Computed values

Al12Ga18In6N36:Hg by VASP (HSE06 on PBE+U geometries) => photoluminescence (PL) transition energy 1.89 eV, radiative capture coefficient for electrons 0.193 10⁻¹³ cm³/s
MgSeO3 (Pnma) by r2SCAN => net magnetic moment μ 0.00 μB/atom
Si: silicon with 1 B and 2 O added, and 2 Si removed, in charge state −1, structure 48afd5 by our DFT code (PBEsol) => E − E_initial -0.66 eV
(01-12) Hf2N2S surface (P-3m1) by r2SCAN+rVV10 => surface energy 1.47 J m⁻²
KAgCa2Cl6 (Pmmn) by r2SCAN+rVV10 => cell volume per atom 25.1 Å³ per atom
NaLi2TaSe4 (P-42m) by r2SCAN+rVV10 => enthalpy of formation -1.11 eV/atom
TaS2 (P6_3mc) by rev-vdW-DF2 => cell volume per atom 19.5 Å³ per atom [experimental value: TaS2 (Fmm2): volume = 35.06 Å³/atom (diffraction)]
ThNF (R-3m) by HSE06 => calculated direct band gap 3.28 eV [experimental value: band gap = 3.0 eV (approximate experimental value)]
BiCdO2I (Amm2), (010) surface, against: water by r2SCAN+rVV10 => IP from the functional used for the slab 5.61 eV, electron affinity calculated with the slab's functional 3.40 eV
CsCo2O4 (I-4) by r2SCAN+U => enthalpy of formation -1.17 eV/atom
UMg2Rh2 (I4/mmm) by r2SCAN => cell volume per atom 18.2 Å³ per atom
GdPdP (P6_3/mmc) by r2SCAN => cell volume per atom 19.2 Å³ per atom